Simulation summary

Crystal, Symmetry, System, Functional, Result, measured
Re4Se3Te5, Pm, -, SCAN, density of states within about 0.4 eV of the Fermi level 0.486 states/eV per atom, -
germanium-I, -, P = 1.5 GPa, LDA, shear modulus (Hill average) 51.99 GPa; Young's modulus (Hill average) 128.3 GPa; elastic constant C11 130.8 GPa; elastic constant C12 55.24 GPa; elastic constant C44 64.37 GPa, "Ge (Fd-3m): C44 67.1 GPa (at room temperature, by ultrasonic waves, on a single crystal); Ge (Fd-3m) at ambient pressure: Young's modulus 128 GPa, C11 128.9 GPa (single crystal, 300 K); Ge (diamond cubic, Fd-3m) at ambient pressure: shear modulus 52 GPa (300 K, square root of c44(c11-c12)/2 from single-crystal constants); Ge (diamond, Fd-3m) at ambient pressure: C12 48.3 GPa (300 K)"